crystal, space group, case, experiment, functional, result
PbHfO₃, Amm2, fixed PbTiO₃ cell, -, GGA-PBE, average nearest-neighbor distance 2.066 angstrom; mean Hf-site bond distance (CN = 4) 1.981 angstrom
TaMoSe4, Cm, "+2% biaxial strain in the (100) plane, other dimensions held", -, PBE+D3(BJ), average nearest-neighbor distance 2.566 angstrom; minimum distance from Se to its nearest neighbors 2.559 angstrom; distance from Se to its farthest first-shell neighbor 2.595 angstrom
PdAg₂Sn, Fm3̄m, fixed PdNi₂Sn cell, -, GGA-PBEsol, average nearest-neighbor distance 2.602 angstrom; mean Ag-site bond distance (CN = 8) 2.602 angstrom
MnNi₃, Pm3̄m, "(110) biaxial strain, ε∥ = +1.6%, ε⊥ = 0", -, LDA, average nearest-neighbor distance 2.444 angstrom; minimum distance from Ni to its nearest neighbors 2.444 angstrom; distance from Ni to its farthest first-shell neighbor 2.483 angstrom
Sb, P6₃/mmc, -, "a = 3.33, c = 5.23 Å (diffraction)", r²SCAN, average nearest-neighbor distance 3.303 angstrom; lattice constant a 3.441 angstrom; c-axis lattice parameter 5.277 angstrom; mean Sb-site bond distance (CN = 12) 3.372 angstrom
Mg3ZnO4, C2/m, +6.75% shear strain between [100] and [010], -, GGA-PBEsol, average nearest-neighbor distance 2.047 angstrom; minimum distance from O to its nearest neighbors 2.041 angstrom; distance from O to its farthest first-shell neighbor 2.227 angstrom
HfTi₂Se₆, -, "2D sheet, uniaxial strain of +2.4% in the sheet plane, transverse to the shortest primitive vector", -, GGA-PBEsol, average nearest-neighbor distance 2.561 angstrom; thickness excluding van der Waals radii 3.096 angstrom; minimum distance from Hf to its nearest neighbors 2.625 angstrom; distance from Hf to its farthest first-shell neighbor 2.644 angstrom; lateral strain ε_lat (in-plane) -0.586 %
Mo₄S₆SeTe, Pm, "[010], [001] shear strain component = +1.5%", -, PBE+D3(BJ), average nearest-neighbor distance 2.437 angstrom; minimum distance from Se to its nearest neighbors 2.521 angstrom; distance from Se to its farthest first-shell neighbor 2.524 angstrom